Computed values

Calculations on Na6LiAgS4 (#12) (-1% equibiaxial strain in (010)) with PET-OMat-S (machine-learned potential) yield a volume of 23.3 Å³/atom.

With DFT (r2SCAN), we obtain for Co4NiSi10 (#71) (2 GPa) a longest distance from Si to its first shell of neighbours of 2.674 Å and a change in volume of -1.002 %.

With DFT (LDA), we obtain for MgCd2Zn2Te5 (Imm2) (-1% biaxial strain in the (001) plane) a mean electron effective mass of 0.09 m_e.

Calculations on Mg2Co3Ni3C2 (Pmmm) with PET-OMat-S (machine-learned potential) yield a bulk modulus of 185 GPa.

Calculations on MoSiC2 (#156) with DFT (LDA) (remark: doubtful: it includes the strain energy of another functional's geometry) yield a formation energy of 0.29 eV/atom.

Calculations on an isolated sheet of GeSb2Te4 with DFT (PBE) yield a theoretical band gap of 0.79 eV.

With revPBE, we obtain for VPd3Ni2SiGe2 (#6) a density of states within about 0.2 eV of the Fermi level of 0.624 states/eV per atom, a spin polarisation near the Fermi level of -15.21 % and a largest spin moment on one atom of 1.303 μB.

Calculations on SrRuO3 (#74) with DFT (PBEsol) yield a net magnetic moment of 0.35 μB/atom. As measured, SrRuO3 (orthorhombic distorted perovskite (GdFeO3 type), Pnma) has a saturation moment per atom of 0.28 μB (high-field magnetization).

With HSE06@PBE, we obtain for an isolated sheet of Hf2PtS5Se (in-plane uniaxial ε = -1%, ⊥ shortest lattice translation) (remark: doubtful: the result may have an error that comes from the set-up or the analysis) a theoretical smallest direct gap of 2.121 eV.

With DFT (PBEsol), we obtain for Pb2HfNbO6 (#123) (+1% axial strain in the [001] direction) a mean transverse strain of -0.235 %.

With DFT (PBEsol), we obtain for hcp Cd (3 GPa) a lattice constant a of 2.915 Å, a density of 9.241 g/cm³, a mean distance to the nearest neighbour of 2.915 Å, a shortest distance from Cd to its first shell of neighbours of 2.915 Å, a longest distance from Cd to its first shell of neighbours of 3.220 Å and a change in volume of -4.629 %. Experiment gives Cd (hcp, P63/mmc) at ambient pressure a = 2.98, c = 5.62 Å (298 K) and a density of 8.64 g/cm³ (293 K).

With HSE06@PBE, we obtain for SrS (#225) (at the lattice parameters of SrSe) a theoretical smallest direct gap of 3.930 eV. As measured, unstrained SrS (NaCl type, Fm-3m) has a smallest direct gap of 4.83 eV (single crystal, 2 K, direct gap at X point).

Calculations on hexagonal Rb3Sb (#194) ((0001) biaxial strain, ε∥ = +2.4%, ε⊥ = 0) with DFT (PBEsol) yield an energy relative to the unstrained cell of 4.656 meV/atom and a mean in-plane stress, positive in tension of 0.635 GPa.

With DFT (LDA), we obtain for Na3As (#194) (at the lattice parameters of Na3Sb) (remark: without LO-TO splitting) a highest zone-center phonon frequency of 176 cm-1.

With SevenNet-l3i5 (machine-learned potential), we obtain for HgZnSeTe (#160) a lowest optical phonon at the zone centre (negative if imaginary) of 29.74 cm⁻¹.

Calculations on NdLa (R-3m) (-1.5% biaxial strain in the (0001) plane) with MACE-MPA-0 (machine-learned potential) yield an energy relative to the unstrained cell of 3.554 meV/atom and a mean in-plane stress, positive in tension of -1.074 GPa.

With DFT (PBE), we obtain for InSn2N (#194) a volume of 21.5 Å³/atom.

Calculations on SrFe2F8 (I422) with DFT (r2SCAN) yield a largest spin moment on one atom of 4.260 μB.

Calculations on Ba2SnTiO6 (P4/mmm) (-2% biaxial strain in the (001) plane) with DFT (PBE) (remark: doubtful) yield a mean electron effective mass of 0.41 m_e.

With PBE0, we obtain for CdZnSSe (P3m1) a theoretical smallest direct gap of 2.395 eV. As measured, Cd0.5Zn0.5S0.5Se0.5 (wurtzite, P63mc) has a band gap of 2.43 eV (film, 300 K, optical transmission).

With HSE06@PBE, we obtain for Sn3SiC4 (#215) a theoretical smallest direct gap of 2.459 eV.

Calculations on HfZrO4 (#12) (C2/m atomic arrangement with 25% mixed pairs) with DFT (r2SCAN) yield a volume of 14.1 Å³/atom.

With DFT (PBEsol), we obtain for wurtzite GaN (P63mc) (+1.5% biaxial strain in the (11-20) plane) a theoretical band gap of 1.44 eV. In experiments on unstrained GaN (P63mc), the band gap is 3.4 eV (bulk).

With DFT (r2SCAN), we obtain for LaSi2 (#213) a density of states within about 0.4 eV of the Fermi level of 0.682 states/eV per atom.